| compound | symmetry | case | method | remark | result | lab value |
|---|---|---|---|---|---|---|
| Pt4GeSi3 | Pm | - | MACE-MPA-0 (machine-learned potential) | - | bulk modulus 182 GPa | - |
| Sc2SeTe2 | - | sheet | PW91 | doubtful: it includes the strain energy of another functional's geometry | formation energy -1.35 eV/atom | - |
| WMoSe4 | P-6m2 | - | GFN1-xTB (tight binding) | - | volume 19.4 Å³/atom | - |
| HfTiN | Pmn21 | - | PBE | - | formation energy -1.21 eV/atom | - |
| RhNiCu | P3m1 | - | PBE | - | net magnetic moment 0.36 μB/atom | - |
| AlGaAs2 | P3m1 | 1/1 superlattice | PBEsol | - | shear modulus (Hill average) 39.26 GPa; Young's modulus (Hill average) 99.58 GPa | - |
| palladium | - | - | PBEsol | - | volume 14.6 Å³/atom | volume 14.75 Å³/atom (diffraction) |
| NbWAlC | P63mc | - | MS2 | - | density of states within about 0.4 eV of the Fermi level 0.412 states/eV per atom | - |
| IrPtCo2Si4 | Pm | 2/2 superlattice | PBE | - | mean distance from Pt to its 10 nearest neighbours 2.646 Å; mean distance from Ir to its 10 nearest neighbours 2.629 Å | - |
| MnCoPt2Pd2Ni2 | Pmmm | 2/2 superlattice | vdW-DF2 | - | computed band gap 0.00 eV | - |
| FeNiB2 | Pmc21 | - | SevenNet-0 (machine-learned potential) | - | volume 7.9 Å³/atom | - |
| In2Al2As2BiSb | Pmm2 | 1/1 superlattice | PET-OMAD-S (machine-learned potential) | - | bulk modulus 50 GPa | - |
| TaNbP2 | Imm2 | - | r²SCAN | - | density of states within about 0.4 eV of the Fermi level 0.209 states/eV per atom | - |
| CdHgSSe | R3m | - | PBEsol | doubtful: it includes the strain energy of another functional's geometry | formation energy -0.36 eV/atom | - |
| CuAu-ordered copper indium sulfide | - | - | MACE-MPA-0+D3(BJ) (machine-learned potential) | - | formation energy -0.55 eV/atom | CuInS2 (I-42d): formation enthalpy -222 kJ/mol, or -0.574 eV per atom (give or take 0.034, from 902 to 1,110 K, by Knudsen-cell mass spectrometry) |
| zirconium ditelluride | - | atomically thin sheet | optB88-vdW | doubtful: it includes the strain energy of another functional's geometry | formation energy -0.83 eV/atom | - |
| Zn2SSe | Pmc21 | - | PET-MAD-S 1.6 (machine-learned potential) | - | volume 21.2 Å³/atom | - |
| CuPt-ordered Ga2PAs | R3m | - | GW (G0W0 from PBE) | - | computed band gap 1.86 eV | Ga2PAs (alloy, F-43m): band gap 2.0 eV (300 K) |
| AlGaNP | Pm | 1/1 superlattice | PBE | - | density 3.749 g/cm³; mean distance to the nearest neighbour 2.061 Å; lattice constant a 5.860 Å; lattice constant b 3.517 Å; lattice constant c 6.091 Å; β of the conventional cell 90.16 ° | - |
| Ag4CoCuSn2 | Pm | 2 + 2 superlattice | PBEsol | - | mean distance from Cu to its 12 nearest neighbours 2.865 Å; mean distance from Co to its 12 nearest neighbours 2.821 Å | - |
| InAlO3 | Cm | - | PBE0@PBE | - | computed band gap 4.10 eV | - |
| ScVSiGe | P21 | 2/2 superlattice | r²SCAN | - | density of states within about 0.4 eV of the Fermi level 0.529 states/eV per atom | - |
| BaNi2As2 | C2/m | - | PBE | - | formation energy -0.66 eV/atom | - |
| BiSbSe3 | - | atomically thin sheet | r2SCAN+D3(BJ) | - | lattice constant a 4.070 Å; mean distance to the nearest neighbour 2.854 Å; height between the outermost atoms 6.943 Å | - |